Calculated properties

Ti2NbSn (space group Cmcm) by r²SCAN → cell volume per atom 18 A^3/atom
Sc2SbS (space group R-3m) by r²SCAN → cell volume per atom 21 A^3/atom
YScAuAg (space group P4mm, no. 99) by r2SCAN+SOC → cell volume per atom 21 A^3/atom
BaRh2In (space group P63/mmc) by GGA-PBEsol → cell volume per atom 25 A^3/atom
Ba₂AuSe (space group Cmcm, no. 63) by GGA-PBEsol → cell volume per atom 34 A^3/atom
V2Se3 (space group Cm) by MACE-MPA-0 (machine-learned potential) → cell volume per atom 20 A^3/atom
Sr₂Pt₂In (space group C2/c, no. 15) by PET-OMat-S (machine-learned potential) → cell volume per atom 26 A^3/atom [expt.: volume = 24.86 Å³/atom (diffraction)]
MnNi₅ (space group P6̄2m, no. 189) by PET-OMat-S (machine-learned potential) → cell volume per atom 11 A^3/atom